Computed values

- CdHg₅SeTe₅ in P1, I substituting for Te (I_Te) (site 1 of 5), 1 in every 10 substituted: HSE06 calculated energy gap between occupied and unoccupied states 0.000 eV
- YSc₆GaN₈ in Pmm2: HISS calculated maximum bandgap in the neighbourhood of the Fermi energy 1.779 eV, calculated energy gap between occupied and unoccupied states 1.779 eV
- GaAlTe3 in Cc: PBEsol calculated smallest direct gap 1.104 eV
- La₆IrCoPt₂ in R3, neutral Pt interstitial (Ptᵢ), 30-atom cell, chemical potentials of the pure elements: AM05 (remark: doubtful: it includes the strain energy of another functional's geometry) ΔEf -1.8 eV
- 1T-silicon ditelluride, Na substituting for Si (Na_Si), 1 in every 9 substituted: r2SCAN+rVV10 average DOS within approximately ±0.4 eV of the Fermi level 0.428 states/eV per atom
- Pt₃ZnPb₂ in Cmcm: optB88-vdW (remark: doubtful: it includes the strain energy of another functional's geometry) ΔEf -0.2 eV/atom
- InBi4Te7 in P-3m1: rVV10 elastic constant C33 44.91 GPa, elastic constant C44 22.85 GPa, ν_VRH 0.304
- FeCoPd₂P₂ in P4̄m2, Li substituting for Pd (Li_Pd), 1 in every 8 substituted: PBEsol average DOS within approximately ±0.4 eV of the Fermi level 0.585 states/eV per atom
- RhClI2 in C2/m, sheet, 1 layer: rVV10 VBM depth below vacuum 5.9 eV
- Hf3Pd4Ge2Si2 in C2/m, neutral Si-on-Pd antisite, 33-atom cell, from the pure elements: vdW-DF-C09 (remark: doubtful: it includes the strain energy of another functional's geometry) ΔEf 2.0 eV
- ordered InP₀.₇₅As₀.₂₅ in Pmm2, Sn substituting for As (Sn_As), 1 in every 4 substituted: r2SCAN+SOC energy of substitution 1.9 eV
- Ta₂WCu in P4/mmm, (110) surface plane, 11.5 Å slab: PET-OMat-S (machine-learned potential) E_surf 2.5 J m⁻²
- wurtzite gallium phosphide in P6₃mc, Pd substituting for Ga (Pd_Ga), 1 in every 18 substituted: HSE06 calculated maximum bandgap in the neighbourhood of the Fermi energy 1.403 eV, calculated energy gap between occupied and unoccupied states 0.000 eV [experimental value: GaP (P63mc): band gap 2.19 eV (nanostructure, film, 10 K, photoluminescence excitation)]
- Sc₄Ir₃ in R3̄m, (0001) surface plane, 21.9 Å slab: PBEsol E_surf 1.1 J m⁻²
- MgO (magnesium oxide) in Fm3̄m, Hf substituting for Mg (Hf_Mg), 1 in every 27 substituted: r2SCAN (remark: doubtful) max. atomic spin moment ms 0.800 Bohr magnetons
- ScAgV₂O₇ in C2, neutral vacancy on the O sublattice (v_O) (site 3 of 4), 33-atom supercell: PBEsol largest displacement of a host atom 0.966 Å
- Sc₅Co₂As in Fmmm, Pb substituting for As (Pb_As), 1 in every 4 substituted: r2SCAN average DOS within approximately ±0.4 eV of the Fermi level 0.940 states/eV per atom
- ordered PtS₀.₅Se₁.₅, neutral vacancy on the Se sublattice (V_Se) (site 6 of 6) in a sheet, 36-atom cell, chemical potentials of the pure elements: LDA (remark: doubtful: it includes the strain energy of another functional's geometry) ΔEf 2.2 eV
- CdHg₃Se₃Te in R3m, S substituting for Te (S_Te), 1 in every 4 substituted: PBEsol+D3(BJ) calculated energy gap between occupied and unoccupied states 0.000 eV
- CaFe₂SiP in I4mm: PET-OMat-S (machine-learned potential) bulk modulus K 99 GPa
- KAuTe₂ in P4/mbm, (100) surface plane, 12.1 Å slab: r2SCAN E_surf 0.2 J m⁻²
- La₂Rh₄Ge₃Si in P4̄m2, neutral antisite Ge on the Rh sublattice (Ge_Rh) (site 1 of 3), 40-atom supercell: PBEsol average DOS within approximately ±0.4 eV of the Fermi level 0.622 states/eV per atom
- Li₂MgCoF₆ in R3, neutral vacancy on the Li sublattice (V_Li) (3-fold site), 40-atom supercell: r2SCAN+rVV10 total magnetization of the cell 13 Bohr magnetons, max. atomic spin moment ms 2.874 Bohr magnetons
- CoNi₂Zn in P4/mmm: PBEsol ΔEf -0.1 eV/atom
- TiSiO₄ (titanium orthosilicate) in P4̄2₁m: rigid-ion Morse (force field) (remark: without LO-TO splitting) highest Γ-point phonon frequency 962 1/cm
- Li3MgAl4 in P-4m2, neutral Mg-on-Al antisite (next to 4 Al and 8 Li), 32-atom cell, from the pure elements: r2SCAN+D3(BJ) (remark: doubtful: it includes the strain energy of another functional's geometry) ΔEf 0.0 eV
- Cd₄ZnSSe₄ in R3m: PET-MAD-S 1.6 (machine-learned potential) bulk modulus K 52 GPa
- Cu2CdGeS3Te in Cm: HSE06 calculated maximum bandgap in the neighbourhood of the Fermi energy 1.234 eV, calculated energy gap between occupied and unoccupied states 1.234 eV
- HfZrN₂O in I4mm, (100) surface plane, 6.0 Å slab: HSE06 E_surf 1.2 J m⁻²
- RbKH₂I₄ in I422: HSE06 V/N 38 Å3/atom
- Nb3WC4 in R-3m, (11-20) surface, 6.3 Å film: HSE12 E_vac − EF 4.1 eV
- CaHfGeO₅ in C2/c, N substituting for O (N_O) (site 1 of 3), 1 in every 20 substituted: PBEsol calculated energy gap between occupied and unoccupied states 0.967 eV